DFT (PBEsol) run on BaSrPt₂As₂ in P-3m1, -3% uniaxial strain along [11-20] finished: length of lattice vector a = 4.293 Å, cell length c = 9.306 Å, ρ = 8.764 g/cm3, mean NN distance = 2.741 Å, minimum first-shell distance around Pt = 2.444 Å, longest Pt bond length in the first coordination shell = 2.464 Å
DFT (PBE) run on defect chalcopyrite ZnIn₂Se₄, +1% biaxial strain in the (001) plane finished: length of lattice vector a = 5.868 Å, cell length c = 11.66 Å, ρ = 5.055 g/cm3, mean NN distance = 2.547 Å, minimum first-shell distance around In = 2.639 Å, longest In bond length in the first coordination shell = 2.644 Å; vs lab value: unstrained ZnIn2Se4 (defect chalcopyrite, I-4): a = 5.711, c = 11.42 Å (298 K); unstrained ZnIn2Se4 (tetragonal, I-4): density 5.36 g/cm³ (directly measured, not X-ray)
DFT (r2SCAN) run on Sr2CuO3 in Immm, +1.5% uniaxial strain along [010] finished: length of lattice vector a = 3.506 Å, lattice constant b = 3.991 Å, cell length c = 12.57 Å, ρ = 5.415 g/cm3, mean NN distance = 2.135 Å, minimum first-shell distance around Cu = 1.935 Å; vs lab value: Sr2CuO3 (Immm): a = 3.496 Å (X-ray powder diffraction, on the paper's own axes)
DFT (PBEsol) run on In₃GaPAs₃ in Pmm2, -1% biaxial strain in the (001) plane finished: length of lattice vector a = 4.145 Å, lattice constant b = 8.315 Å, cell length c = 5.999 Å, ρ = 5.380 g/cm3, mean NN distance = 2.497 Å, minimum first-shell distance around In = 2.535 Å
DFT (PBE) run on Co₂WMoO₈ in P2 finished: length of lattice vector a = 4.649 Å, lattice constant b = 5.717 Å, cell length c = 4.954 Å, ρ = 6.629 g/cm3, mean NN distance = 1.892 Å, β (conventional cell) = 90.56 °
DFT (r2SCAN) run on Hf₆O in P-31c, +2% biaxial strain in the (0001) plane finished: length of lattice vector a = 5.661 Å, cell length c = 10.07 Å, ρ = 12.91 g/cm3, mean NN distance = 2.278 Å, minimum first-shell distance around O = 2.278 Å, longest O bond length in the first coordination shell = 2.278 Å
DFT (PBE) run on GaAl₄As₅ in R3m, +2.4% biaxial strain in the (0001) plane finished: length of lattice vector a = 4.155 Å, cell length c = 49.09 Å, ρ = 3.748 g/cm3, mean NN distance = 2.487 Å, minimum first-shell distance around As = 2.481 Å, longest As bond length in the first coordination shell = 2.530 Å
DFT (r2SCAN) run on Au₄SnSb in R3 finished: length of lattice vector a = 5.559 Å, cell length c = 14.01 Å, ρ = 13.66 g/cm3, mean NN distance = 2.861 Å, minimum first-shell distance around Sb = 2.846 Å
DFT (PBE) run on HfZr in Cmmm finished: length of lattice vector a = 3.204 Å, lattice constant b = 5.306 Å, cell length c = 5.322 Å, ρ = 9.900 g/cm3, mean NN distance = 3.099 Å
DFT (PBEsol) run on MgZn₃O₄ in Pmm2 finished: length of lattice vector a = 3.236 Å, lattice constant b = 6.451 Å, cell length c = 4.539 Å, ρ = 4.985 g/cm3, mean NN distance = 1.970 Å, minimum first-shell distance around Mg = 1.961 Å
DFT (PBE) run on Lu2Fe4SnSi3 in Pma2 finished: length of lattice vector a = 5.192 Å, lattice constant b = 7.276 Å, cell length c = 7.906 Å
PBE+D3(BJ) run on MoReS₂Te₂ in P3m1, +0.5% biaxial strain in the (0001) plane finished: length of lattice vector a = 3.299 Å, cell length c = 25.84 Å, ρ = 8.202 g/cm3, mean NN distance = 2.533 Å, minimum first-shell distance around Mo = 2.434 Å, longest Mo bond length in the first coordination shell = 2.691 Å
PBE+D3(BJ) run on TiSn₂S₆ in P-3m1 finished: length of lattice vector a = 3.579 Å, cell length c = 17.16 Å, ρ = 4.167 g/cm3, mean NN distance = 2.526 Å, minimum first-shell distance around Ti = 2.461 Å, longest Ti bond length in the first coordination shell = 2.461 Å
DFT (PBEsol) run on full-Heusler Co₂MnSi finished: length of lattice vector a = 5.560 Å, ρ = 7.764 g/cm3, mean NN distance = 2.407 Å, minimum first-shell distance around Si = 2.407 Å, longest Si bond length in the first coordination shell = 2.407 Å; vs lab value: a = 5.645 Å (Heusler)
DFT (PBEsol) run on CdZnSi2O6 in R3 finished: length of lattice vector a = 4.840 Å, cell length c = 14.50 Å, ρ = 5.586 g/cm3, mean NN distance = 1.842 Å
DFT (PBE) run on Cu₇In₃ in C2 finished: length of lattice vector a = 9.348 Å, lattice constant b = 4.801 Å, cell length c = 7.311 Å, ρ = 8.723 g/cm3, mean NN distance = 2.652 Å, β (conventional cell) = 113.7 °
r2SCAN+D3(BJ) run on SiPCl in P1, -0.8% uniaxial strain along [001] finished: length of lattice vector a = 5.434 Å, lattice constant b = 5.439 Å, cell length c = 6.119 Å, ρ = 2.007 g/cm3, mean NN distance = 2.075 Å, minimum first-shell distance around Si = 2.051 Å
DFT (PBEsol) run on white tin (Sn), at 1 GPa finished: length of lattice vector a = 5.778 Å, cell length c = 3.153 Å, ρ = 7.491 g/cm3, mean NN distance = 2.995 Å, minimum first-shell distance around Sn = 2.995 Å, longest Sn bond length in the first coordination shell = 3.153 Å; vs lab value: Sn (beta-Sn, body-centred tetragonal, I41/amd) at ambient pressure: a = 5.832, c = 3.182 Å (300 K, X-ray diffraction); Sn (β (white), I41/amd) at ambient pressure: density 7.31 g/cm³ (293 K)
DFT (PBE) run on Ca₂Rh₃Co₂B₄ in Fmmm finished: length of lattice vector a = 5.320 Å, lattice constant b = 9.781 Å, cell length c = 10.86 Å
DFT (PBEsol) run on ZrPbPBr, isolated sheet finished: length of lattice vector a = 3.562 Å, lattice constant b = 6.066 Å, mean NN distance = 2.653 Å, thickness d from the bottommost to the topmost atom = 7.456 Å, minimum first-shell distance around Pb = 2.643 Å, longest Pb bond length in the first coordination shell = 2.643 Å
DFT (PBE) run on Zn₅S₂Se₃ in I-4m2 finished: length of lattice vector a = 3.970 Å, cell length c = 28.04 Å, ρ = 4.719 g/cm3, mean NN distance = 2.414 Å
DFT (PBEsol) run on Ag6Al5InO12 in P-31m finished: length of lattice vector a = 5.104 Å, cell length c = 12.24 Å, ρ = 6.549 g/cm3, mean NN distance = 1.976 Å
DFT (r2SCAN) run on Hf₄Zr₂CN₅ in Cm finished: length of lattice vector a = 16.73 Å, lattice constant b = 3.223 Å, cell length c = 5.592 Å, ρ = 11.43 g/cm3, mean NN distance = 2.252 Å, β (conventional cell) = 109.4 °
DFT (PBE) run on Zr₃Hf₅Si₈ in Pmm2, at 2 GPa finished: length of lattice vector a = 3.891 Å, lattice constant b = 7.538 Å, cell length c = 9.625 Å, ρ = 8.181 g/cm3, mean NN distance = 2.713 Å, average first-shell bond length around the Hf site = 2.937 Å